DFT results

compound, space group, system, method, remark, calculated Eg [eV], measured
ordered In0.5Ga0.5Se, #160, "2D sheet, 3 layers", HSE06@PBE, -, 1.34, -
YScAl2N4, #65, -, mBJ, -, 1.73, -
Sn2MgCdO4, -, 2D sheet, HSE06, -, 2.54, -
θ-Al2O3, C2/m, "(001) surface, 21.9 Å film", HSE06@PBE, -, 4.71, "bulk Al2O3 (θ, C2/m): band gap = 7.4 eV"
SrCaW2O8, #82, -, PBEsol, -, 4.20, -
wurtzite CdO(10-10) surface, -, 15.5 Å film, HSE06, -, 1.17, "CdO (Fm-3m): optical gap = 2.29 eV (polycrystal, direct, Burstein-shifted, electron concentration 0.9 to 1.6e20 cm-3, photocurrent quantum yield spectra)"
Hf2CoCuGe2, R3m, "(11-20) surface, 8.2 Å film", HSE06, "doubtful: the step to a band edge, which was taken from another method's bands, may not hold here", 0.31, -
HfSnS4(110) surface, #74, 7.7 Å film, PBEsol, -, 0.90, -
Pb4SnSeTe4, #160, -, PBE, -, 0.55, -
MgZnSiO4, Imma, -, PBE0@PBE, -, 5.63, -
WSSe, P-3m1, "sheet, 2 layers", HSE06@PBE, -, 1.59, "WSSe (P3m1): optical gap = 1.89 eV (film, 1 layer, 4 K, reflectance contrast and photoluminescence)"
NaTl(110) surface, #221, 16.3 Å film, PBE, -, 0.00, -